Computed values

Formula & Symmetry & System & Theory & Electron affinity (EA) [eV] & measured \\
\hline
Pb6SeTe5 (10-10) surface & P-3m1 & 7.8 Å thick layer & r²SCAN & 4.09 & - \\
HfO2 & Pca21 & (100) surface, 7.8 Å film & GGA-PBE & 3.21 & HfO2 (phase not stated): electron affinity = 2.5 eV \\
GaInAsBi & P3m1 & (11-20) surface, 4.3 Å film & DFT-LDA & 3.81 & - \\
AsP & - & neutral As_{P} (site 3 of 3) in a sheet, cell size N_atoms = 36 & r²SCAN+rVV10 & 3.99 & - \\
β-Ge3N4 & P63/m & (0001) surface, 7.7 Å film & HSE06@PBE & 4.75 & - \\
AlBN2 (11-20) surface & P3m1 & 4.3 Å thick layer & r²SCAN+rVV10 & 2.81 & - \\
ordered AlAs0.75Sb0.25 (010) surface & Cm & 4.1 Å thick layer & r²SCAN & 3.63 & - \\
MgS & - & slab cut parallel to the (001) plane, ≈10 Å thick, Mg → Sn substitution at the outermost Mg sites & GGA-PBE & 3.57 & - \\
ordered Ge0.25Si0.75 (110) surface & Cmcm & slab thickness 6.3 Å, H-passivated & GGA-PBEsol & 3.51 & - \\
4H-Ge & P63/mmc & (0001) surface, 6.7 Å film, hydrogen-capped & DFT-LDA & 3.23 & - \\
B4N3P (010) surface & Cm & 6.8 Å thick layer & r²SCAN & 4.25 & - \\
α-GeSe & Pnma & sheet, 3 layers & r²SCAN & 3.62 & GeSe (Pnma): electron affinity = 4.27 eV (ionisation energy less the band gap) \\